A neutral vacancy on the As sublattice (site 2 of 2) in niobium molybdenum arsenide (NbMoAs2) (P-3m1) (32-atom supercell, referenced to the pure elements) was studied in PET-MAD-S 1.6 (machine-learned potential), where its formation enthalpy equals 3.43 eV. Neutral interstitial Se in Ga8Se7S (P3m1) (48-atom supercell) was studied in HSE06@PBE, where its calculated widest band gap in the vicinity of the Fermi level equals 1.567 eV and its calculated ε(lowest unoccupied) − ε(highest occupied) equals 1.567 eV. As incorporated on the Sb sublattice in half-Heusler yttrium platinum antimonide (substitution level 1/8) was studied in PBEsol (remark: doubtful: it includes the strain energy of another functional's geometry), where its energy of substitution equals 0.40 eV. As measured, PdScSb (F-43m) has a band gap of 0.23 eV. half-Heusler PdScSb was studied in PBEsol, where its calculated VBM–CBM gap equals 0.29 eV. The (100) surface of TiMo (Cmmm) (9.5 Å film) was studied in LDA (remark: doubtful: it includes the strain energy of another functional's geometry), where its surface formation energy equals 2.85 J/m^2. lanthanum yttrium oxide (La3YO6) (Pm) was studied in LDA, where its calculated VBM–CBM gap equals 3.69 eV. Ge3Sn3N8 (C2) was studied in MACE-MPA-0 (machine-learned potential), where its V/N equals 13.5 Å³ per atom. Experimentally, HfO2 (monoclinic, P21/c) has a smallest direct gap of 5.61 eV (powder, 300 K, diffuse reflectance). hafnium(IV) oxide (HfO2) (Pca2_1) was studied in HSE06@PBE, where its calculated minimum vertical band gap equals 6.476 eV. Within PBEsol, SnPbSSe (P3m1) is found to have an a of 4.057 Å, a cell parameter along the c axis of 7.496 Å, a theoretical density of 6.792 g/cm3, a nearest-neighbor distance averaged over all atoms of 2.848 Å and a minimum nearest-neighbour distance of 2.834 Å. Within SevenNet-0 (machine-learned potential), barium strontium zirconium oxide (BaSr3Zr2O8) (Amm2) is found to have an enthalpy of formation of -3.08 eV per atom. Within r2SCAN, the (100) facet of lithium barium gallium phosphide (LiBaGaP2) (I-4m2) (thickness t = 7.9 Å) is found to have an electron affinity of 3.77 eV. C substituting for N (site 4 of 8) in GeSi2N4 (Pm) (6.25% C) was studied in HSE06@PBE, where its calculated widest band gap in the vicinity of the Fermi level equals 2.518 eV, its calculated ε(lowest unoccupied) − ε(highest occupied) equals 1.826 eV, its total spin magnetic moment of the cell equals 1 Bohr magnetons and its maximum local spin moment equals 0.227 Bohr magnetons. Within r2SCAN, a neutral vacancy on the Sc sublattice in rock-salt scandium monoarsenide (32-atom supercell) is found to have an average DOS within approximately ±0.4 eV of the Fermi level of 0.218 states/eV per atom. A neutral vacancy on the B sublattice in lithium metaborate (LiBO2) (P2_1/c) (32-atom supercell) was studied in PBEsol, where its average nearest-neighbor outward relaxation at the defect site equals 0.176 Å and its greatest distance moved by any host atom equals 0.391 Å. the Ru-Rh-Al compound Ru2RhAl3 (P-3m1) was studied in rVV10, where its enthalpy of formation equals -0.79 eV per atom. I substituting for S in a sheet of Ge4SSe3 (1 in 4) was studied in PBEsol, where its workfunction equals 4.22 eV. C incorporated on the N sublattice in titanium molybdenum nitride (TiMoN2) (P-3m1) (substitution level 1/18) was studied in vdW-DF-C09, where its average DOS within approximately ±0.4 eV of the Fermi level equals 0.387 states/eV per atom. Within PBEsol, a sheet of HfSe2 (under +1% of biaxial strain in its plane) is found to have an ionisation energy of 5.56 eV. ZnCdTeSe (R3m) was studied in MACE-MPA-0+D3(BJ) (machine-learned potential) (remark: doubtful: the cell and its end members may not have kept one structure), where its mixing energy relative to CdZnTe2 and CdZnSe2 in the R3m structure equals 58.92 meV atom⁻¹. Within PBEsol, a neutral vacancy on the Nb sublattice in NbTaLiNaO6 (R3) (40-atom supercell) is found to have an average nearest-neighbor outward relaxation at the defect site of 0.314 Å and a greatest distance moved by any host atom of 0.549 Å. Within rev-vdW-DF2, Zn incorporated on the Tl sublattice in TlSbO2 (P4mm) ((001) biaxial strain ε∥ = -2.25% (ordered-cell indexing), 12.5% Zn) is found to have an a of 3.715 Å, a cell parameter along the c axis of 5.322 Å, a mean dopant-site bond length (CN = 4) of 2.084 Å and a change in cell volume per atom of -1.381 %. cobalt zinc telluride (CoZnTe2) (P-3m1) was studied in SevenNet-l3i5 (machine-learned potential), where its polycrystalline shear modulus in the Voigt-Reuss-Hill approximation equals 24.00 GPa, its modulus of elasticity (Hill average) equals 64.19 GPa, its elastic stiffness c11 equals 111.1 GPa, its elastic stiffness c12 equals 51.46 GPa, its elastic stiffness c13 equals 49.06 GPa and its elastic stiffness c33 equals 80.11 GPa. Within PBE, the (10-10) facet of Ag-In compound Ag2In3 (P-3m1) (thickness t = 8.3 Å) is found to have a workfunction of 4.00 eV. Mg4ZnO5 (I4/m) was studied in SevenNet-l3i5 (machine-learned potential), where its V/N equals 9.8 Å³ per atom.